First-principles data

CsErS2 (space group P6_3/mmc, hexagonal) by DFT (PBEsol) (remark: not the ground state) => largest spin moment on one atom 2.780 μB
CaMnCl6 (space group R-3, rhombohedral) by SCAN => largest spin moment on one atom 2.845 μB
SrRuO3 (space group Imma, orthorhombic) by HSE06 hybrid DFT => largest spin moment on one atom 1.447 μB [experiment: SrRuO3 (Pnma): ordered moment 1.4 μB (for Ru, neutron powder diffraction)]
C14H20CuF12N2O2 (space group P2/c, monoclinic), at p = 1.5 GPa by rev-vdW-DF2+U => largest spin moment on one atom 0.635 μB
C6H6Cl6FeO9Ru2 (space group P-1, triclinic), at p = 1 GPa by optB88-vdW => largest spin moment on one atom 3.520 μB
RbCuMnTe2 (space group I-4m2), +2.4% uniaxial strain along [001] by SCAN+rVV10 => largest spin moment on one atom 4.285 μB, energy relative to the unstrained cell 1.849 meV/atom, uniaxial stress, positive in tension 0.886 GPa
Pb2V3O8 (space group C2/m, monoclinic), in the Pb2Ti3O8 lattice by r2SCAN meta-GGA => largest spin moment on one atom 1.067 μB
Ca2RuAg3O6 (space group C2/m, monoclinic) by r2SCAN meta-GGA => largest spin moment on one atom 2.067 μB
MnCr2SiSe6 (space group R3, rhombohedral), +2% equibiaxial strain in (0001) by r2SCAN meta-GGA => largest spin moment on one atom 4.431 μB, energy relative to the unstrained cell 7.171 meV/atom, mean in-plane stress, positive in tension 2.723 GPa
RbAgRuCl6 (space group P312, trigonal), in the KAgRuCl6 lattice by HLE17 (remark: doubtful: the cells may be in different spin or electronic states, so their differences needn't come from the stated change) => largest spin moment on one atom 1.560 μB
CoCrRhSe4 (space group Cm, monoclinic), moments aligned in the same direction by DFT (PBEsol) => largest spin moment on one atom 2.467 μB, density of states within about 0.4 eV of the Fermi level 0.675 states/eV per atom, spin polarisation near the Fermi level 13.69 %
TiTa4Fe5 (space group P4/mmm, tetragonal), +2.4% equibiaxial strain in (001) by DFT (PBEsol) => largest spin moment on one atom 1.100 μB, mean in-plane stress, positive in tension 7.627 GPa
Li2NiBr5 (space group Cm), +1.6% biaxial strain in the (010) plane, other dimensions held by HSE06 hybrid DFT => largest spin moment on one atom 1.004 μB
VO2 (space group Pnma, orthorhombic) by DFT (PBEsol) (remark: doubtful) => largest spin moment on one atom 0.756 μB
Cs4RuO4 (space group C2/m) by r2SCAN meta-GGA => largest spin moment on one atom 1.331 μB
AgTlMnTe2 (space group F222, orthorhombic), at p = 0.5 GPa by r2SCAN meta-GGA => largest spin moment on one atom 4.265 μB
Rb2CuMnCl6 (space group P-3m1) by r2SCAN meta-GGA => largest spin moment on one atom 4.366 μB
BaCoO2 (space group Cmme, orthorhombic) by r2SCAN meta-GGA => largest spin moment on one atom 2.493 μB
Ca2MgRhO6 (space group R-3) by rSCAN (remark: not the ground state) => largest spin moment on one atom 1.506 μB
Ba2UCuO6 (space group I4/mmm, tetragonal) by DFT (PBEsol) => largest spin moment on one atom 0.556 μB
NaHoO2 (space group R-3m, rhombohedral) by HSE06 hybrid DFT => largest spin moment on one atom 3.956 μB
Y2Mo2O7 (space group Fd-3m), +1.6% uniaxial strain along [001] by HSE06 hybrid DFT => largest spin moment on one atom 1.802 μB
Cd5CuO6 (space group P31m) by HSE06 hybrid DFT => largest spin moment on one atom 0.774 μB
Sr2NiTeO6 (space group I4/m, tetragonal) by HSE06 hybrid DFT (remark: not the ground state) => largest spin moment on one atom 1.750 μB